We ran PBE+D3(BJ) on CdHfCl6 [R3] and found that its polycrystalline shear modulus in the Voigt-Reuss-Hill approximation is 6.88 GPa, its Young's modulus (Voigt–Reuss–Hill average) is 17.64 GPa, its elastic stiffness coefficient c11 is 29.81 GPa, its elastic stiffness coefficient c12 is 14.13 GPa and its elastic stiffness coefficient c13 is 4.38 GPa. When the (110) face of ScInN2 [P4/mmm] (9.1 Å thick film) is calculated with HSE06, the calculated min. direct gap is 1.596 eV. When Zr2Ti2CrN5 [Immm] is calculated with SevenNet-0 (machine-learned potential), the softest optical mode frequency at q = 0 (negative if unstable) is 55.73 1/cm. When Pb4Sn4S4Te3Se [I4/mmm] is calculated with PET-OMAD-S (machine-learned potential), the maximum zone-centre phonon frequency ω_max of the modelled cell is 197.0 1/cm. We ran PBEsol on the (010) face of marcasite-type iron diphosphide (8.4 Å thick film) (remark: doubtful) and found that its surface energy γ is 2.08 J m-2. When As substituting for Ge in Ca4SiGe [P4/mmm] (1 in 4) is calculated with SevenNet-0 (machine-learned potential), the energy of substitution is -1.49 eV. We ran PBE+D3(BJ) on In3AlGa2N6 [P31m] (remark: doubtful: it includes the strain energy of another functional's geometry) and found that its formation energy from the elements is -0.31 eV/atom. We ran PBE on the (001) face of distrontium cuprate [Immm] (12.5 Å thick film) (remark: doubtful) and found that its average DOS within approximately ±0.2 eV of the Fermi level is 0.112 states/eV per atom. We ran PBEsol on a Ga dopant on a Zn site (Ga_Zn) (site 2 of 2) in CdZnS2 [R3m] (site fraction 1/8) (remark: doubtful) and found that its energy of substitution is 1.21 eV. We ran HSEsol on the (001) face of monoclinic zirconium dioxide [P21/c] (8.0 Å thick film) (remark: doubtful: the cells may differ in a second way, such as a distortion that only some of them made, so their differences needn't come from the stated change) and found that its IP is 8.23 eV. We ran PBE on the (010) surface of TaNbAsP [Imm2] (6.9 Å film) and found that its work function φ is 4.72 eV. When a free-standing 2D crystal of SnSSe [P21/m] (3L) is calculated with LDA, the calculated min. direct gap is 0.763 eV. When the (001) surface of MgZr2O5 [Cmcm] (15.6 Å film) is calculated with HSE06@PBE, the calculated min. direct gap is 5.473 eV. When the (110) surface of Mg4ZnO5 [I4/mmm] (8.5 Å film) is calculated with revPBE+D3(BJ), the calculated VBM–CBM gap is 2.97 eV. When the (010) face of ZrTiSi2 [Pmc21] (5.2 Å thick film) is calculated with PBE, the mean NN distance is 2.525 angstrom, the extent of the slab's atomic coordinates along the surface normal is 4.226 angstrom and the shortest interatomic distance d_min is 2.402 angstrom. We ran PBE+D4 on BiSbS2I2 [Pmn21] and found that its electron effective mass m* is 0.33 m₀. We ran PBE on the neutral Hg vacancy (V_Hg) (site 1 of 2) in CdHg2Se3 [P3m1] (supercell size: 24 atoms) (remark: doubtful: the moment doesn't fit the electron count, so bands are partly filled on this k-mesh) and found that its net spin magnetization integrated over the cell is 0.840 μ_B and its maximum site-projected spin moment is 0.080 μ_B. We ran PBE on a Fe dopant on an Al site (Fe_Al) in cobalt aluminide [P4/mmm] (-0.5% biaxial strain in the (001) plane, 1/16 doping) and found that its average DOS within approximately ±0.4 eV of the Fermi level is 0.484 states/eV per atom, its spin polarisation of the electronic states near the Fermi level is 14.39 % and its maximum site-projected spin moment is 2.809 μ_B. When CaHfO2F2 [R3m] is calculated with LDA, the calculated VBM–CBM gap is 5.49 eV. When Ga2AlIn3P4As2 [Cm] is calculated with PBE+D3(BJ), the harmonic average of the effective mass of holes over crystal directions is 0.141 m₀. In the lab, PtO2 (P-3m1) shows a band gap of 1.3 eV (film, optical). We ran HSE06@PBE on a sheet of α-PtO2 [P-3m1] (2 layers) and found that its calculated VBM–CBM gap is 3.05 eV. When the (010) face of InGa2P3 [Imm2] (5.9 Å thick film) is calculated with WC, the electron affinity is 5.18 eV. We ran PBEsol on a neutral Bi vacancy in demicheleite-(I) (BiSI) [Pnma] (24-atom cell) and found that its net spin magnetization integrated over the cell is 0.999 μ_B and its maximum site-projected spin moment is 0.158 μ_B. When MgZnO2 [Pmc21] is calculated with PBEsol, the lattice constant a is 3.272 angstrom, the lattice parameter b is 5.613 angstrom and the cell length c is 5.163 angstrom.